First-principles data

PbSnO2 [P4/nmm], 2D sheet, 2-layer slab; HSE06@PBE; computed band-gap energy 2.44 eV
orthorhombic GeS [Pnma], sheet, 3 layers; r2SCAN; ionization potential (IP) 5.23 eV [experiment: GeS (orthorhombic (GeS-type, Pnma)): ionisation energy 5.7 eV (photoemission)]
lutetium orthoniobate (LuNbO4) [P21]; HSE06@PBE; computed band-gap energy 4.93 eV
Y2Sc2AlN5 [Cm]; MACE-MPA-0 (machine-learned potential); polycrystalline shear modulus in the Voigt-Reuss-Hill approximation 92.11 GPa; VRH-averaged elastic modulus E 231.7 GPa; polycrystalline Poisson's ratio ν (Hill average) 0.258